Computed values

[r2SCAN meta-GGA] Sr2Ta2O7 (Cmc21), +2% biaxial strain in the (001) plane: electron effective mass = 0.80 m_e
[r2SCAN meta-GGA] C49 hafnium digermanide, +3% [100] uniaxial strain: lattice constant a = 3.895 Å, lattice constant b = 14.88 Å, lattice constant c = 3.715 Å, density = 9.986 g/cm³, mean distance to the nearest neighbour = 2.683 Å, shortest distance from Hf to its first shell of neighbours = 2.775 Å [measured: HfGe2 (Cmcm): a = 3.793 Å (polycrystal, powder X-ray diffraction, on the paper's own axes)]
[mTASK] monoclinic Rb2PbCl4 (C2/m): hole mass (harmonic mean over directions) = 2.129 m_e
[optB88-vdW] tetragonal V7Cu (I4/mmm): density of states within about 0.2 eV of the Fermi level = 1.273 states/eV per atom
[PET-OMAD-S (machine-learned potential)] orthorhombic Zr3GaN (Cmcm), +2% [001] uniaxial strain: energy relative to the unstrained cell = 4.012 meV/atom, uniaxial stress, positive in tension = 3.838 GPa
[PET-MAD-S 1.6 (machine-learned potential)] monoclinic WTa2Al8 (C2/m), -3% [001] uniaxial strain: volume = 15.2 Å³/atom
[HSE06 hybrid DFT] orthorhombic CoAl2SeO8 (Cmmm): volume = 8.8 Å³/atom
[r2SCAN meta-GGA] TiSn3S4Te4 (C2), -1.5% biaxial strain in the (100) plane: longest distance from S to its first shell of neighbours = 2.661 Å, strain normal to the (100) plane = 1.777 %
[HLE17] tetragonal carbon diselenide (CSe2) (P4_2/mnm), external pressure of 6 GPa: calculated band gap = 1.35 eV
[DFT-LDA] rhombohedral Fe4CoIn2 (R-3m): density of states within about 0.2 eV of the Fermi level = 0.675 states/eV per atom, spin polarisation near the Fermi level = -17.07 %, largest spin moment on one atom = 2.283 μB
[r2SCAN+rVV10] monoclinic C14H24Pb2 (C2/m) (remark: doubtful): hole mass (harmonic mean over directions) = 3.152 m_e
[PET-OMat-S (machine-learned potential)] tetragonal Ru6AlSi (P4/mmm): formation energy = 0.02 eV/atom
[SevenNet-0 (machine-learned potential)] monoclinic Ca2MoO5 (C2): volume = 15.6 Å³/atom
[SOGGA] monoclinic ScIn2AlGaN5 (Cm): volume = 13.2 Å³/atom
[r2SCAN meta-GGA] ScGaAl2N4 (P1): volume = 11.6 Å³/atom
[DFT-LDA] hexagonal AgSn (P6/mmm): calculated band gap = 0.00 eV
[r2SCAN meta-GGA] tetragonal SrNi2Si2 (I4/mmm): density of states within about 0.2 eV of the Fermi level = 0.551 states/eV per atom
[MS-B86bl] cubic Ru3Ge (Pm-3m): magnetic moment = 0.49 μB/atom
[PET-MAD-S 1.6 (machine-learned potential)] monoclinic Au2CdSiS3Te (Cm): volume = 23.9 Å³/atom
[HSE06 hybrid DFT] BaEuIrZn6 (P3m1), on the lattice of BaCaIrZn6: calculated band gap = 0.00 eV
[HSEsol] tetragonal Pb4SnS4Te (I4mm): calculated smallest direct gap = 0.851 eV
[optB88-vdW] rhombohedral Ba4O3 (R-3m) (remark: doubtful: it includes the strain energy of another functional's geometry): formation energy = -2.50 eV/atom
[r2SCAN meta-GGA] tetragonal Nb3In (P4/mmm): lattice constant a = 3.436 Å, lattice constant c = 6.390 Å, density = 8.665 g/cm³, mean distance to the nearest neighbour = 2.873 Å
[r2SCAN meta-GGA] Sr3PbS4 (P4/mmm): lowest optical phonon at the zone centre (negative if imaginary) = 20.92 cm⁻¹